monoclinic BiSbSe2Te (space group No. 10) / HSE06@PBE / computed minimum vertical band gap 0.687 eV; vs experiment: BiSbSe2Te (tetradymite solid solution, R-3m): band gap 0.3 eV (77 K, scanning tunneling spectroscopy)
wurtzite InN(11-20) surface (space group No. 186), film thickness 5.4 Å / GGA-PBE / computed minimum vertical band gap 0.364 eV; vs experiment: bulk InN (P63mc): band gap 0.68 eV (300 K, direct)
orthorhombic Sb4Se3S3 (space group No. 31) / HSE06@PBE / computed minimum vertical band gap 1.375 eV; vs experiment: Sb4Se3S3 (alloy, Pnma): band gap 1.33 eV (nanostructure, optical absorption)
NaGaTe2 (space group I4/mcm), (101) surface, 15.5 Å film / HSE06@PBE / computed minimum vertical band gap 1.395 eV